Computed values

LiAlPF (space group P6₃mc) was studied in PBE (remark: doubtful: it includes the strain energy of another functional's geometry), where its ΔEf equals -1.23 eV atom⁻¹.
Co₂Pd (space group P6̄m2) was studied in SevenNet-l3i5 (machine-learned potential), where its ΔEf equals 0.05 eV atom⁻¹.
Within PET-OMat-S (machine-learned potential), Ge₂BiSbTe₅ (space group P1) (ordered P1 structure with 44% unlike-atom pairs) is found to have a ΔEf of -0.10 eV atom⁻¹.
Within PBEsol, Ba3La2S6 (space group I4/mmm) is found to have a ΔEf of -1.96 eV atom⁻¹.
Within PBEsol, CaMg₄Sc (space group P6̄m2) (remark: doubtful: it includes the strain energy of another functional's geometry) is found to have a ΔEf of -0.02 eV atom⁻¹.
BaPbZr₂O₆ (space group P4/mmm) was studied in LAK (remark: doubtful: it includes the strain energy of another functional's geometry), where its ΔEf equals -3.21 eV atom⁻¹.
Within PBE, Tm2Mn3Rh9As7 (space group P-6) is found to have a ΔEf of -0.65 eV atom⁻¹.
Within SCAN, Sc₃InAl₂N₆ (space group P3m1) (remark: doubtful: it includes the strain energy of another functional's geometry) is found to have a ΔEf of -1.50 eV atom⁻¹.
Sb₂Se₃ (space group C2/m) was studied in PBE+D3 (remark: doubtful: it includes the strain energy of another functional's geometry), where its ΔEf equals -0.22 eV atom⁻¹. As measured, Sb2Se3 (Pnma) has a formation enthalpy of -30.5 kcal/mol (298 K, high-temperature calorimetry).
Within PBEsol, PdRuSi (space group P6̄2m) is found to have a ΔEf of -0.43 eV atom⁻¹.
ScBiO₃ (space group Pm3̄m) was studied in PBE, where its ΔEf equals -1.97 eV atom⁻¹.
Ga₂Al₅As₇ (space group C2) (ordered C2 structure with 43% unlike-atom pairs) was studied in PBEsol, where its ΔEf equals -0.40 eV atom⁻¹.
Sr2ScTaO6 (space group C2/c) was studied in vdW-DF-cx (remark: doubtful: it includes the strain energy of another functional's geometry), where its ΔEf equals -3.55 eV atom⁻¹.
HfNbO₄ (space group P4̄m2) was studied in MS2 (remark: doubtful: it includes the strain energy of another functional's geometry), where its ΔEf equals -2.99 eV atom⁻¹.
Within PBEsol, NaLaTi₂O₆ (space group Amm2) is found to have a ΔEf of -3.17 eV atom⁻¹.
Cd₄Zn₂S₃Se₃ (space group P3̄m1) was studied in RPBE (remark: doubtful: it includes the strain energy of another functional's geometry), where its ΔEf equals -0.44 eV atom⁻¹.
AlInO₃ (space group R3c) was studied in LAK (remark: doubtful: it includes the strain energy of another functional's geometry), where its ΔEf equals -2.59 eV atom⁻¹.
Within PBE, WTaC₂ (space group R3̄m) is found to have a ΔEf of -0.23 eV atom⁻¹.
AlB₄N₅ (space group R3m) was studied in PET-MAD-S 1.6 (machine-learned potential), where its ΔEf equals -1.17 eV atom⁻¹.
Within r²SCAN, Cr₃MnS₄ (space group P2/m) (remark: not the ground state; doubtful: it includes the strain energy of another functional's geometry) is found to have a ΔEf of -0.70 eV atom⁻¹.
Within PBE, HfZrO₄ (space group P2₁) (remark: doubtful: it includes the strain energy of another functional's geometry) is found to have a ΔEf of -3.43 eV atom⁻¹.
zinc-blende BP (space group F4̄3m) was studied in WC, where its ΔEf equals -0.45 eV atom⁻¹. Experiment gives BP (F-43m) a formation enthalpy of -115 kJ/mol (give or take 0.024, from β-rhombohedral boron and white phosphorus, at 298 K, by fluorine combustion calorimetry).
Within PET-OMat-S (machine-learned potential), hexagonal ZnS (initialized in the wurtzite phase) is found to have a ΔEf of -0.82 eV atom⁻¹. Experiment gives ZnS (F-43m) a formation enthalpy of -206 kJ/mol, or -1.07 eV/atom (298 K, thermochemical tables).
Within LDA, Mo₄S₃Se₄Te (space group P3m1) (remark: doubtful: it includes the strain energy of another functional's geometry) is found to have a ΔEf of -0.76 eV atom⁻¹.